Calculations on AgMnF3 [Cmcm, No. 63] (gap: HSE06, wavelength: 589, thickness: 500) with r2SCAN+U with independent particles and HSE06's gap yield an IPA optical dielectric constant of 2.76. Calculations on Ag$_2$TiSe$_3$ [Cmm2] with HSE06+D3 yield a net magnetic moment μ of 0.00 μB/atom. Calculations on Cs$_3$LuO$_3$ [C2/m] with r2SCAN+rVV10 yield a ΔH$_f$ of -2.19 eV per atom. As measured, MnO (Fm-3m) has a volume of 10.99 Å³/atom (diffraction). With r2SCAN+U, we obtain for MnO [R3m] a mean atomic volume of 12.9 Å³ per atom. With r2SCAN, we obtain for CuSnO$_3$ [P$\bar{1}$] a net magnetic moment μ of 0.00 μB/atom. With r2SCAN, we obtain for MnCoSi$_2$ [P2$_1$] a mass per unit volume of 6.35 g/cm3, a decomposition energy (negative if stable) of 53 meV/atom, an E$_{coh}$ of 4.67 eV per atom and a density of states at the Fermi level of 0.30 per eV per atom. Calculations on Ta$_5$Ge$_3$C [P6$_3$/mcm] with r2SCAN yield a mean atomic volume of 15.1 Å³ per atom. Calculations on Cs2MnO4 [P-1] with r2SCAN+U (remark: the magnetic order is undecided) yield a max. atomic moment of 0.82 Bohr magnetons, a saturation magnetization of 0.08 T and an E(lowest non-FM order) − E(FM) of 0.0 meV per magnetic atom. Calculations on CaSi$_5$P$_5$F$_2$ [R3m] with r2SCAN+rVV10 yield a modulus of rigidity of 30 GPa and an elastic modulus of 74 GPa. With r2SCAN+rVV10, we obtain for RbPCl6 [R-3m, No. 166] a mean atomic volume of 27.1 Å³ per atom. With r2SCAN, we obtain for CuPtF6 [I4/m] a ΔH$_f$ of -1.61 eV per atom. With r2SCAN+rVV10, we obtain for Ba$_2$SrBN$_3$ [P4/mmm] a ΔH$_f$ of -1.09 eV per atom.